Within GGA-PBE, TiN (in the InN lattice) is found to have a density of states N(E) averaged over approximately EF ± 0.2 eV of 0.701 states/eV per atom and an average vF of 4.737 10⁵ m/s. Within GGA-PBEsol, galena (PbS) [Fm3̄m] is found to have an average volume per atom of 26 Å3/atom. As measured, it has a volume of 25.86 Å³/atom (120 K, diffraction). Sn [Pmmn] was studied in WC (remark: doubtful: it includes the strain energy of another functional's geometry), where its total energy with respect to the Pm3̄m structure equals -38.53 meV/atom. LiCuV₂O₆ [C2/c] was studied in r²SCAN, where its largest local magnetic moment (spin contribution) equals 0.000 μ_B. Within r²SCAN, Al₂NP [R3m] is found to have an average volume per atom of 15 Å3/atom. Within LDA, Ba₃NAs [Pm3̄m] (uniaxially strained by -0.5% along [111]) is found to have a strain energy of 0.139 meV/atom and a uniaxial tensile stress (negative in compression) of -0.299 GPa. Cu₃TaTe₃Se [R3m] (biaxially strained by -1.2% in the (101̄0) plane) was studied in GGA-PBEsol, where its strain energy equals 2.190 meV/atom. Within GGA-PBEsol, HfTi3 [P4/mmm] is found to have a computed electronic band gap of 0.0 eV.